Computed values

| Crystal | Symmetry | Case | Method | Remark | Result | experiment |
|---|---|---|---|---|---|---|
| AlNiZr | No. 189 | (112̄1) slab | r2SCAN | - | r2SCAN E_ads(H₂, molecular) -0.54 eV | - |
| O₈Pb₂Ti₃ | No. 12 | - | r2SCAN+rVV10 | - | volumetric mass density 6.43 g/cm³; signed distance to the hull of all other phases (positive above) 39 meV atom⁻¹; E_coh 6.11 eV per atom | - |
| O₁₂P₄Sn | No. 60 | - | r2SCAN | - | K0 22 GPa | - |
| Cu₂Ga₃Hf₃ | No. 63 | - | r2SCAN | - | atomic volume 17 A^3/atom | - |
| O₅Ti₂V | No. 9 | - | r2SCAN+U | - | shear modulus 84 GPa; Young's modulus E 218 GPa | - |
| PS₂Sc₃ | No. 71 | - | r2SCAN | - | shear modulus 67 GPa; Young's modulus E 164 GPa | - |
| Ge₂NiSc₃ | No. 62 | (010) slab | r2SCAN | - | r2SCAN E_ads(H₂O, molecular) -1.27 eV | - |
| cubic In₂O₃ | - | put: acceptor, on: cation, density: 19, kelvin: 700, level: hse06-edges | py-sc-fermi, on r2SCAN's energies with HSE06's band edges | - | log₁₀ of the hole density p (cm⁻³) at 700 K 11.8; electron chemical potential at 700 K measured from the top of the valence band 1.38 eV | - |
| As₃RbSn₃ | No. 62 | - | HSEsol | - | magnetic moment 0.0 Bohr magnetons per atom | - |
| AsLiSe₂ | No. 9 | - | r2SCAN+rVV10 | - | magnetic moment 0.0 Bohr magnetons per atom | - |
| Bi₃O₃₆SbTa₁₂ | No. 8 | pH: 7 | a Pourbaix diagram (r2SCAN, with tabulated energies of ions and oxides) | - | Pourbaix decomposition energy at pH 7 and 1.23 V 0.05 eV per atom; mole fraction of constituent elements other than O and H leached or evolved as gas at 1.23 V, pH 7 0.00 %; volume ratio of oxygen-containing solid products to the parent phase at pH 7 and 1.23 V 1.0 | - |
| Hf₁₅O₃₂Re | No. 1 | - | r2SCAN | - | formation enthalpy -3.6 eV per atom | - |
| theta-Al2O3 | C2/m | (100) surface | r2SCAN | - | E_vac − E_VBM 7.1 eV | - |
| InNTi₂ MAX phase | - | phosphorus interstitial | r2SCAN | with one N atom pushed out of its site, with a doubt in its output, with the framework broken | binding energy of a single interstitial P atom -2.57 eV | - |
| Mg2Si | Fm-3m | Sb on Si's site | a hydrogen-like model (on r2SCAN's band mass) | a hydrogen-like estimate | donor level below the CBM (HSE06) 0.01 eV; HSE06 depth of the defect's deepest level from the nearer band edge 0.01 eV | - |
| AgI | F-43m | - | r2SCAN+rVV10 | - | atomic volume 35 A^3/atom | volume 34.31 Å³/atom (diffraction) |